Simulation summary

Formula & Symmetry & Method & Result & expt. \\
\hline
Fe$_2$CoPd$_2$Ni$_3$ & No. 12 & SevenNet-0 (machine-learned potential) & Voigt–Reuss–Hill shear modulus 51.26 GPa; E$_{VRH}$ 134.7 GPa; ν$_H$ 0.314; aggregate compressional wave velocity V$_P$ 4.444 km/s; transverse wave speed c$_T$ in a polycrystalline solid 2.315 km/s; elastic-constant Debye temperature T$_D$ 335.6 K & - \\
InN & F-43m & GFN1-xTB (tight binding) & Voigt–Reuss–Hill shear modulus 30.52 GPa; E$_{VRH}$ 80.94 GPa; energy relative to wurtzite -9.39 meV atom⁻¹; ν$_H$ 0.326; estimated Vickers hardness (empirical correlation) 4.608 GPa; aggregate compressional wave velocity V$_P$ 4.388 km/s & InN (P63mc): nanoindentation hardness = 8.8 GPa (295 K, nanoindentation on the basal faces) \\
ordered HgS$_{0.4}$Se$_{0.4}$Te$_{0.2}$ & No. 21 & Stillinger-Weber (force field) & Voigt–Reuss–Hill shear modulus 19.31 GPa; E$_{VRH}$ 51.89 GPa; Γ-point frequency of the computational cell's topmost phonon branch 338.2 cm⁻¹; configurational energy relative to the ordered Imm2 structure containing 29% unlike pairs 0.769 meV atom⁻¹; ν$_H$ 0.344; aggregate compressional wave velocity V$_P$ 3.172 km/s & - \\
TiAgPt$_2$ & No. 123 & PET-OMat-S (machine-learned potential) & Voigt–Reuss–Hill shear modulus 49.01 GPa; E$_{VRH}$ 134.4 GPa; elastic stiffness coefficient c$_{11}$ 208.9 GPa; elastic stiffness coefficient c$_{12}$ 162.0 GPa; elastic stiffness coefficient c$_{13}$ 148.2 GPa; elastic stiffness coefficient c$_{33}$ 233.4 GPa & - \\
Zn$_6$HgTe$_7$ & No. 160 & Stillinger-Weber (force field) & Voigt–Reuss–Hill shear modulus 18.98 GPa; E$_{VRH}$ 50.53 GPa; elastic stiffness coefficient c$_{11}$ 78.46 GPa; elastic stiffness coefficient c$_{12}$ 37.70 GPa; elastic stiffness coefficient c$_{13}$ 34.82 GPa; elastic stiffness coefficient c$_{33}$ 77.62 GPa & - \\
Sr$_2$RuNbO$_6$ & No. 123 & MACE-MPA-0 (machine-learned potential) & Voigt–Reuss–Hill shear modulus 64.02 GPa; E$_{VRH}$ 169.2 GPa; elastic stiffness coefficient c$_{11}$ 239.9 GPa; elastic stiffness coefficient c$_{12}$ 130.4 GPa; elastic stiffness coefficient c$_{13}$ 105.7 GPa; elastic stiffness coefficient c$_{33}$ 258.5 GPa & - \\
ordered Ge$_{0.25}$Si$_{0.75}$ & No. 156 & PET-MAD-S 1.6 (machine-learned potential) & Voigt–Reuss–Hill shear modulus 53.37 GPa; E$_{VRH}$ 132.2 GPa; elastic stiffness coefficient c$_{11}$ 160.8 GPa; elastic stiffness coefficient c$_{12}$ 53.39 GPa; elastic stiffness coefficient c$_{13}$ 34.75 GPa; elastic stiffness coefficient c$_{33}$ 189.5 GPa & - \\
Ag6ZnTl & P4/mmm & PET-OMAD-S (machine-learned potential) & Voigt–Reuss–Hill shear modulus 21.88 GPa; E$_{VRH}$ 60.83 GPa; elastic stiffness coefficient c$_{11}$ 110.3 GPa; elastic stiffness coefficient c$_{12}$ 83.72 GPa; elastic stiffness coefficient c$_{13}$ 85.01 GPa; elastic stiffness coefficient c$_{33}$ 102.1 GPa & - \\